First-principles data

HISS predicts that calcium squarate(110) surface (I4₁/amd) (7.3 Å slab) has an ionization energy of 8.65 eV. DFT (LDA) gives a 2D sheet of Mo₂SSe₂Te (Cm) (number of layers: 2) (remark: doubtful) an ionization energy of 5.49 eV. hybrid DFT (HSE06) predicts that BeS₅Zn₄(112̄0) surface (R3m) (3.7 Å slab) has an ionization energy of 7.00 eV. optPBE-vdW predicts that AsB₄P₃(112̄0) surface (P3m1) (4.8 Å slab) has an ionization energy of 5.89 eV. rVV10 gives a sheet of Li2TeI6 (R-3) (2 layers) an ionization energy of 6.45 eV. DFT (r2SCAN) gives a (010) slab of Pb₃Se₅Sn₂ (around 9 Å thick, {100} surface in the parent cubic setting, substitutional Ge on the outermost Sn sites) an ionization energy of 4.48 eV. DFT (LDA) gives the (11-20) surface of ZnAlAsS (R3m) (3.9 Å film) an ionization energy of 5.92 eV. r²SCAN+rVV10 predicts that FMnO₃Sr₂(100) surface (P4/nmm) (7.6 Å slab) (remark: not the ground state) has an ionization energy of 3.83 eV. r²SCAN+D3(BJ)+SOC predicts that CaSbSr(100) surface (I4/mmm) (4.8 Å slab) has an ionization energy of 2.56 eV. mTASK predicts that Al₂In₂NP₃(112̄0) surface (P3m1) (5.8 Å slab) has an ionization energy of 5.43 eV. optB88-vdW gives Pb₄SSe₄Sn(010) surface (C2/m) (8.5 Å slab) an ionization energy of 4.55 eV. DFT-PBEsol predicts that S₂Sc₂Se(100) surface (Immm) (11.1 Å slab) has an ionization energy of 5.11 eV. vdW-DF-C09 predicts that titanium(IV) oxide-II(110) surface (Pbcn) (3.5 Å slab) has an ionization energy of 7.52 eV. In experiments on TiO2 (P42/mnm), the ionisation energy is 8.2 eV ((110) face). DFT (LDA) predicts that As₂BGa₂Sb(100) surface (Imm2) (5.8 Å slab) has an ionization energy of 5.27 eV. DFT (r2SCAN) gives Ca₂H₆Ru(111) surface (Fm3̄m) (8.2 Å slab) an ionization energy of 4.06 eV. r²SCAN+rVV10 gives CoNi₂Si₅V(100) surface (Imm2) (3.8 Å slab) an ionization energy of 4.62 eV. vdW-DF3-opt2 gives the (010) surface of MgCd4Se5 (Cm) (8.6 Å film) an ionization energy of 5.97 eV. DFT-PBEsol predicts that InScSe₃Zn(010) surface (P2₁/m) (5.8 Å slab) has an ionization energy of 4.58 eV. HSE12 predicts that the (001) surface of SnGeO4 (C2/m) (22.3 Å film) has an ionization energy of 9.86 eV. HISS gives Cu₂GeMgSe₄(100) surface (I4̄2m) (14.3 Å slab) an ionization energy of 6.92 eV. hybrid DFT (HSE06) gives the (001) surface of NaGaAs (C2/m) (14.2 Å film) an ionization energy of 3.13 eV. r²SCAN+rVV10 predicts that N₃Sc₂Y(100) surface (P4/nmm) (9.8 Å slab) has an ionization energy of 3.25 eV. MGGAC predicts that CaSb₂Ti(112̄0) surface (R3m) (4.0 Å slab) has an ionization energy of 4.84 eV. DFT-PBEsol gives Cd₂HgO₃(010) surface (Imm2) (10.8 Å slab) an ionization energy of 5.77 eV. HISS predicts that a 2D sheet of Br₂LuS₂Sc (Pmm2) (number of layers: 2) (remark: doubtful) has an ionization energy of 7.89 eV. rMGGAC predicts that a sheet of AsP (P2/m) (2 layers) has an ionization energy of 5.50 eV. DFT-PBEsol predicts that the (11-20) surface of Pb2CdTe3 (P-3m1) (11.1 Å film) has an ionization energy of 4.78 eV. DFT (LDA) predicts that Ca₂SrTe₃(001) surface (Immm) (6.8 Å slab) has an ionization energy of 4.18 eV. hybrid DFT (HSE06) predicts that the (010) surface of Mg3Zn3S5Se (Cm) (5.9 Å film) has an ionization energy of 6.57 eV. r²SCAN+rVV10 predicts that the (10-11) surface of SrMg2P2O8 (P-3) (7.8 Å film) has an ionization energy of 6.62 eV. DFT-PBEsol predicts that O₈Sn₃Sr₂(110) surface (C2/m) (5.6 Å slab) has an ionization energy of 5.39 eV. DFT-PBEsol gives a 2D sheet of Hf₃S₄Se₆Zr₂ an ionization energy of 5.69 eV.